Calculated properties

Sc₃Pt₇Si₄(201̄) slab (space group C2/m) | DFT (r2SCAN) | surface energy 1.5 J/m^2
iridarsenite (iridium diarsenide) | hybrid DFT (HSE06) | valence-band Nv*K* at the HSE06 level 2.9 | smallest eigenvalue of the HSE06 hole effective mass tensor 0.31 mₑ | largest principal hole effective mass (HSE06) 0.57 mₑ | minimum same-k energy spacing between the topmost valence band and the next near the valence band maximum in HSE06 0.06 eV | assured Nv*K* for holes (HSE06) 1.3 | assured DOS mass md* for holes from HSE06 0.62 mₑ
Mo₂O(PO₄)₂ (space group Pnma) | r2SCAN+U (remark: the magnetic order is undecided) | largest local moment 1.19 μ_B | net magnetization 0.26 T | energy of the lowest non-ferromagnetic order relative to the ferromagnetic state 0.0 meV per magnetic atom
BiSc₇S₅ (space group Cmcm) | r2SCAN+rVV10 | net magnetic moment μ 0.0 Bohr magnetons per atom
BaAg₄Ga₂(111) slab (space group Cmmm) | DFT (r2SCAN) | workfunction 3.5 eV
TbIrGa₃ (space group Pm3̄m) | DFT (r2SCAN) | modulus of rigidity (G) 64 GPa | elastic modulus (E) 164 GPa
SrSb₂F₁₂ (space group P4̄m2) | HSE06+D3 | ΔHf -2.7 eV/atom
La₂Cu₃Zn₂ (space group Cmcm) | r2SCAN, from the Fermi surface | ⟨ħω_p⟩ 3.41 eV
orthorhombic elemental iodine(100) slab | r2SCAN+rVV10 (remark: the crystal distorts in a learned potential) | ionisation energy I at the semilocal level 6.21 eV | electron affinity χ from a semilocal functional 5.07 eV
BaLa2Te4 (space group Pnma), (101) surface | DFT (r2SCAN) | surface energy 0.5 J/m^2
Ti₂FeRu₃Rh₂B₂ (space group P2/m) | DFT (r2SCAN) | net magnetic moment μ 0.0 Bohr magnetons per atom [observed: Ti2FeRu3Rh2B2 (P4/mbm): saturation moment per atom = 0.17 μB (5 K, at 7 T)]
SrEu₇Er₈Te₁₆ (space group R3̄m) | r2SCAN+rVV10 | ΔHf -1.7 eV/atom
Ba₂₄RuV₇O₄₀ (space group Imm2) | DFT (r2SCAN) (remark: the magnetic order is undecided) | net magnetic moment μ 0.1 Bohr magnetons per atom
zirconium(IV) sulfide (space group R3̄m) | r2SCAN+rVV10 | ΔHf -1.8 eV/atom [observed: ZrS2 (P-3m1): formation enthalpy = -135.3 kcal/mol (298 K)]
In₂SeS₂ (space group I4₁/amd), nonmagnetic calculation | DFT (r2SCAN) | ΔHf -0.7 eV/atom
La₃Pt₂Cu (space group Cmcm) | r2SCAN+rVV10 | surface energy of the most stable facet and termination 0.90 J/m^2 | work function Φ for the most stable facet and termination 2.67 eV
MgAuIn (space group F-43m) | r2SCAN+rVV10 | density 8.42 g/cm³ | formation energy ΔEcp relative to the most competing phases -28 meV atom⁻¹ | cohesive energy 3.19 eV/atom | density of states at the Fermi level 0.37 per eV per atom
Fe₃Co₇(105) slab (space group P4/mmm) | DFT (r2SCAN) | workfunction 4.8 eV
As₂Te₂Se (space group R3̄m), substitutional Pb on the As site | the study of a defect (r2SCAN+rVV10, against HSE06's band edges) | defect formation energy (DFE) with EF at the center of the band gap, under defect-favoring growth conditions 0.50 eV
Zn₃BeTe₄ (space group I4̄2m) | DD-r2SCANH with spin-orbit coupling | calculated bandgap 2.7 eV
ZnIn4P4S (space group R3m), interstitial Na | a hydrogen-like model (on r2SCAN's band mass) (remark: a hydrogen-like estimate) | donor energy level below the bottom of the conduction band 0.01 eV | ionization energy of the deepest defect level, measured from the nearer band edge 0.01 eV
Co₃InSnS₂ (space group R3̄m), neutral In vacancy | DFT (r2SCAN) (remark: unsure) | change in net magnetic moment per vacancy 0.00 μ_B
La₅Mo₂O₁₂ (space group C2) | r2SCAN+U | ΔHf -3.3 eV/atom
ScGeSe (space group P4/nmm) | DFT (r2SCAN) | ΔHf -1.2 eV/atom
YGe₃ (space group Cmcm) | DFT (r2SCAN) | density 6.16 g/cm³ | formation energy ΔEcp relative to the most competing phases 43 meV atom⁻¹ | cohesive energy 4.41 eV/atom | density of states at the Fermi level 0.30 per eV per atom
CuIn₅Te₈ (space group C2) | hybrid DFT (HSE06) | calculated bandgap 1.0 eV [observed: CuIn5Te8 (alloy, I-42m): band gap = 0.94 eV (UV-vis absorption)]
cubic Laves phase HoRh₂ | DFT (r2SCAN) | mean atomic volume 17 Å^3/atom [observed: volume = 17.06 Å³/atom (diffraction)]
CuPt-ordered GaAlAs₂ (space group R3m) | HSE06+D3 | mean atomic volume 22 Å^3/atom
Cu₂CdIn₂Se₅ (space group Cm) | r2SCANh | mean atomic volume 25 Å^3/atom
Y₅Ge₂O₁₂ (space group C2/m) | DFT (r2SCAN) | K0 168 GPa
Nb₄GaAlC₂ (space group P6̄m2), neutral Ga vacancy, Ga-rich chemical potentials | DFT (r2SCAN) | E_f 2.7 eV
Gd2Ti2O7 (space group Fd-3m) | DFT (r2SCAN) | mean atomic volume 12 Å^3/atom